LiAg3O2 (Ibam): calculated and measured properties

Volume: calculated: PET-OMAD-S+D3(BJ) (machine-learned potential) 13.03 Å³/atom; PET-OMAD-S (machine-learned potential) 13.63 Å³/atom; AFQMC on the volume (with the RPA's size correction) 14.17 Å³/atom; PBEsol+D3 13.3 Å³/atom; the RPA on the volume (on r2SCAN's orbitals) 14.05 Å³/atom; MACE-MPA-0 (machine-learned potential) 14.61 Å³/atom; PBE 14.5 Å³/atom; r2SCAN 13.98 Å³/atom; r2SCAN+rVV10 13.71 Å³/atom; PBEsol 13.63 Å³/atom; SevenNet-l3i5+D3(BJ) (machine-learned potential) 13.98 Å³/atom; HSE06 14.26 Å³/atom | measured: 14.10 Å³/atom (diffraction)
Density: calculated: r2SCAN+rVV10 7.32 g/cm³; r2SCAN 7.18 g/cm³; PBEsol 7.361 g/cm³; HSE06 7.03 g/cm³; PBE 6.912 g/cm³ | measured: 7.04 g/cm³